{"compound": "trigonal La1 Mg1 Pt2 Zn2", "space_group": "No. 164", "method": "r2SCAN", "V/N [A^3/atom]": 19.2}
{"compound": "rhombohedral C2 Ge3 Sn3", "space_group": "No. 160", "method": "BEEF-vdW", "average DOS within approximately ±0.2 eV of the Fermi level [states/eV per atom]": 0.206}
{"compound": "tetragonal Ge1 K2 Mg1 O4", "space_group": "No. 82", "method": "r2SCAN+D3(BJ)", "heat of formation [eV atom⁻¹]": -2.24}
{"compound": "trigonal Au2 Cu1 In1 Ni1", "space_group": "No. 156", "system": "in the unit cell of CuAu₂AgIn", "method": "rev-vdW-DF2", "average DOS within approximately ±0.2 eV of the Fermi level [states/eV per atom]": 0.608}
{"compound": "hexagonal As1 B1", "space_group": "No. 194", "method": "PBEsol", "average DOS within approximately ±0.2 eV of the Fermi level [states/eV per atom]": 0.316, "Fermi velocity averaged over the Fermi surface [10⁵ m/s]": 11.30, "E − E_ZB [meV/atom]": 942.1}
{"compound": "hexagonal Hf1 Se1", "space_group": "No. 187", "method": "LDA", "average DOS within approximately ±0.2 eV of the Fermi level [states/eV per atom]": 0.076}
{"compound": "beta-Sn", "space_group": "No. 141", "method": "PBEsol", "resistivity ρ at 300 K [μΩ·cm]": 10.1, "lab value": "resistivity = 11.4 μΩ cm (293 K)"}
{"compound": "hexagonal As1 Pd1 Y1", "space_group": "No. 187", "method": "PBEsol", "θ_D^el [K]": 301.9}
{"compound": "Zr4SeS", "space_group": "P-6m2", "method": "r2SCAN", "heat of formation [eV atom⁻¹]": -1.13}
{"compound": "SrAgF4", "space_group": "I4/mcm", "method": "HSE06", "V/N [A^3/atom]": 15.7}
{"compound": "tetragonal Sn1 Te1", "space_group": "No. 131", "method": "rev-vdW-DF2", "V/N [A^3/atom]": 39.6, "lab value": "Sn1 Te1 (Fm-3m): volume = 31.45 Å³/atom (diffraction)"}
{"compound": "orthorhombic Mg2 O7 Sr1 Ti2", "space_group": "No. 44", "method": "r2SCAN", "remark": "without LO-TO splitting", "highest Γ-point phonon frequency [cm⁻¹]": 781}
{"compound": "cubic Cd1 La3 O1", "space_group": "No. 221", "system": "-1% axial strain in the [110] direction", "method": "PBEsol", "V/N [A^3/atom]": 25.0}
{"compound": "trigonal Ga4 Se1 Te3", "space_group": "No. 156", "method": "MACE-MPA-0+D3(BJ) (machine-learned potential)", "K_0 [GPa]": 32}
{"compound": "orthorhombic Cu1 Pt2 Rh1", "space_group": "No. 47", "method": "r2SCAN", "remark": "without LO-TO splitting", "highest Γ-point phonon frequency [cm⁻¹]": 215}
{"compound": "trigonal Cl6 Cs2 Ti1", "space_group": "No. 164", "method": "PET-OMat-S (machine-learned potential)", "V/N [A^3/atom]": 32.3, "lab value": "Cl6 Cs2 Ti1 (Fm-3m): volume = 29.64 Å³/atom (diffraction)"}